Simulation summary

Q: What does RPBE give for tetragonal scheelite BiVO4 (I41/a)?
A: The energy of formation is -1.81 eV/atom.

Task: estimate the rVV10 result for CsCl-type YAu.
Answer: energy of formation -0.88 eV/atom

Experiment gives Ag7AsS6 (P213) a formation enthalpy of -201.9 kJ/mol (powder, 298 K, EMF with solid electrolyte).
Q: What does revTPSS give for Ag7AsS6 (P213)?
A: The energy of formation is 0.01 eV/atom.

Task: estimate the MS2 result for the Au-Hf-Al compound Au2HfAl (Fm-3m).
Answer: energy of formation -0.54 eV/atom